First-principles data

chalcopyrite CuGaSe2 / DFT-LDA / mean atomic volume 21 Å³/atom [expt.: volume 21.76 Å³/atom (293 K, diffraction)]
orthorhombic Ba2YCu3O7 / PBE+D3, Reuss's bound, as under hydrostatic pressure / bulk modulus B 117 GPa [expt.: bulk modulus 125 GPa (adiabatic; optimal oxygen content, O7-δ)]
Fe3Al (space group Fm-3m) / MS2 / rigidity modulus μ of the isotropic aggregate 115 GPa / isotropic modulus of elasticity E 284 GPa / Poisson's ratio (polycrystalline average) 0.235 / C11 258 GPa / C12 139 GPa / C13 139 GPa [expt.: Young's modulus 140 GPa, C11 179 GPa (sound velocities), C12 131 GPa (298 K)]
anglesite (PbSO4) (space group Pnma) / HSE06+D3 (remark: D3 may have made this false) / a 8.555 Å / unit-cell edge length b 5.443 Å / c-axis lattice parameter 7.022 Å [expt.: a = 8.48 Å (synchrotron powder XRD, on the paper's own axes)]
cohenite (Fe3C) / LAK / formation energy per atom 0.3 eV per atom [expt.: formation enthalpy 25.1 kJ/mol, or 0.065 eV/atom (298 K)]
CeCu2Si2 (space group I4/mmm) / r2SCAN+D4 / formation energy per atom -0.6 eV per atom
rock-salt EuSe / r2SCAN+rVV10 / mean atomic volume 28 Å³/atom [expt.: volume 29.66 Å³/atom (diffraction)]
ScRh3 (space group Pm-3m) / r2SCAN meta-GGA / formation energy per atom -0.6 eV per atom [expt.: formation enthalpy -207 kJ/mol (give or take 0.015, by direct synthesis calorimetry)]